GaAlSb2 [R3m], +1% biaxial strain in the (0001) plane / PET-MAD-S 1.6 (machine-learned potential) / elastic strain energy 2.021 meV atom⁻¹ / avg. in-plane stress (+ = tension) 1.071 GPa
Ge2SSe [Pmn21], -0.5% uniaxial strain along [100] / HSE06@PBE / theoretical E_g (direct) 1.682 eV; vs lab value: unstrained Ge2SSe (alloy, Pnma): smallest direct gap = 1.38 eV (polarised absorption and photoreflectance)